Computed values

- Co3PdGeSi3 [R3]: PBEsol density of states within about 0.2 eV of the Fermi energy 0.436 states/eV per atom, shear modulus (VRH average) 84.18 GPa, Young's modulus E in the Hill approximation 222.1 GPa, second-order elastic constant C11 315.5 GPa, second-order elastic constant C12 144.7 GPa, second-order elastic constant C13 147.1 GPa
- Zn3Ti [P4/mmm]: HSE06 density of states within about 0.2 eV of the Fermi energy 0.375 states/eV per atom
- BaRbF3 [R3c]: HSE06 theoretical bandgap 7.6 eV
- RbNaBe2P2 [P4mm]: r2SCAN+D4 lowest Γ-point phonon frequency excluding acoustic modes (imaginary reported as negative) 95.74 cm^-1
- SnHgCu2S4 [I-42m], under biaxial strain of +1.5% in the (001) plane: HSE06 theoretical bandgap 0.7 eV; vs experimental value: unstrained SnHgCu2S4 (I-42m): optical gap 0.9 eV (at an unstated temperature)
- LuSbTe [I4/mmm]: HSE06 E_form -1.1 eV per atom
- Pt2TiSc [P4/mmm]: HSE06 theoretical bandgap 0.0 eV
- AgMgCsS2 [Cmme]: PBEsol shear modulus (VRH average) 10.67 GPa, Young's modulus E in the Hill approximation 27.72 GPa, isotropic Poisson ratio (VRH) 0.298, longitudinal wave velocity of the polycrystalline aggregate 2.998 km/s, isotropic aggregate VS 1.607 km/s
- chalcopyrite ZnSnP2 [I-42d]: HSE06 theoretical minimum direct band gap 1.682 eV; vs experimental value: band gap 1.45 eV (298 K)
- ZnScMg [P-62m]: r2SCAN second-order elastic constant C33 76.51 GPa, second-order elastic constant C44 70.61 GPa, isotropic Poisson ratio (VRH) 0.245, longitudinal wave velocity of the polycrystalline aggregate 5.609 km/s, isotropic aggregate VS 3.260 km/s, Debye temperature from elastic constants 398.5 K
- IrKSe2 [R-3m]: GAM E_form -0.4 eV per atom
- Ga2Cd4AgNaSe8 [Pm]: MACE-MPA-0+D3(BJ) (machine-learned potential) isotropic aggregate VS 1.473 km/s, Debye temperature from elastic constants 164.4 K
- Pt4SiGe3 [Pmm2]: SOGGA atomic volume 19 Å³ per atom
- RhCoAl2 [Fm-3m]: BEEF-vdW lowest Γ-point phonon frequency excluding acoustic modes (imaginary reported as negative) 211.9 cm^-1
- Ba2MnZn2As2O2 [I4/mmm], +1% biaxial strain in the (001) plane: r2SCAN cell length a 4.265 Å, c-axis lattice parameter 19.30 Å, crystallographic density Dx 6.077 g/cm³, mean nearest-neighbour distance 2.471 Å, minimum first-shell coordination distance d_min of Mn 2.132 Å, maximum first-shell Mn–neighbour separation r_max 2.132 Å; vs experimental value: unstrained Ba2MnZn2As2O2 (I4/mmm): a = 4.234 Å
- AgScSe2 [P-421m]: LDA (remark: without LO-TO splitting) highest-frequency Γ mode without LO–TO splitting 224 cm^-1
- ordered AlP0.5Sb0.5 [Pmc21], under uniaxial strain of -1.2% in the [001] direction: PBEsol (remark: doubtful) relative permittivity εr (electronic contribution, averaged over directions) 10.45, long-wavelength refractive index n∞ averaged over polarisation directions 3.233
- NiPt2Fe [P4/mmm], under biaxial strain of -0.5% in the (001) plane: HSE06 (remark: without LO-TO splitting) highest-frequency Γ mode without LO–TO splitting 246 cm^-1
- NiSi2 [Fm-3m], under biaxial strain of +1% in the (001) plane: LDA density of states within about 0.2 eV of the Fermi energy 0.294 states/eV per atom, mean Fermi speed 6.680 10⁵ m/s, directionally averaged bare plasma frequency 5.673 eV, ωp (basal plane) 5.757 eV, c-axis Drude plasma frequency 5.502 eV, orientationally averaged ρλ figure of merit 12.41 10⁻¹⁶ Ω m²; vs experimental value: unstrained NiSi2 (Fm-3m): plasma energy 4.6 eV (Drude fit to optical constants); unstrained NiSi2 (Fm-3m): plasma energy 4.6 eV
- Ca4Pd4MgZn [C2/m]: SOGGA atomic volume 21 Å³ per atom
- ordered Mg0.6Zn0.4Se0.4Te0.6 [R3m], under biaxial strain of +1% in the (10-10) plane: PET-MAD-S 1.6 (machine-learned potential) ΔE vs. the undeformed cell 1.411 meV/atom, average in-plane stress (σxx + σyy)/2 (tensile > 0) 0.767 GPa
- ordered HgS0.375Se0.125Te0.5 [P3m1], lattice parameters set to Cd8S3SeTe4 values: r2SCAN mean nearest-neighbour distance 2.643 Å, mean Hg-site bond distance (CN = 4) 2.712 Å
- AuPdSc2 [P4/mmm]: rMS-RPBEl E_form -0.9 eV per atom
- LuHfN [P-6m2]: PBEsol bulk modulus K 131 GPa